First-principles data

1. Al2Co3Mo3 (#155), external pressure of 8 GPa: hybrid DFT (HSE06) calculated electronic band gap 0.0 eV
2. delafossite CuLaO2 (#166), +3% strain applied along the [11-20] axis: hybrid DFT (HSE06) lowest zone-center optical phonon frequency (negative if imaginary) 111.1 cm^-1
3. LaH2Br (#166): rev-vdW-DF2 V/N 19 Å³ per atom
4. CuIrMo3Ti3 (#146): DFT-PBEsol lowest zone-center optical phonon frequency (negative if imaginary) 116.2 cm^-1, ab-plane electron-phonon resistivity at 300 K 97.88 micro-ohm cm, e-ph resistivity at 300 K (I ∥ c) 73.15 micro-ohm cm, dimensionless electron–phonon coupling λel-ph 0.600, electronic mean free path at T = 300 K 2.134 nm
5. GeSe2 (I-42d), -3% biaxial strain in the (110) plane: PET-MAD-S 1.6 (machine-learned potential) strain-induced change in total energy 6.926 meV atom⁻¹, average in-plane normal stress (+ tensile, − compressive) -1.321 GPa
6. Cd2GeSe4 (#121): DFT (r2SCAN) mh* (harmonic average over directions) 0.761 m_0
7. Ag5Zr (#123): EAM (force field) (remark: without LO-TO splitting) highest Γ-point phonon frequency 191 cm^-1
8. K2NiF4-type barium orthostannate: DFT (r2SCAN) lattice parameter a 4.162 Å, c-axis length 13.31 Å, density 6.587 g/cm³, mean nearest-neighbour distance 2.236 Å, mean Sn–neighbor distance (6 nearest neighbors) 2.078 Å [lab value: a = 4.146, c = 13.29 Å (powder X-ray diffraction); Ba2SnO4 (I4/mmm): density = 6.4 g/cm³ (nanostructure, experimental, nanocrystalline powder, hydrostatic in toluene)]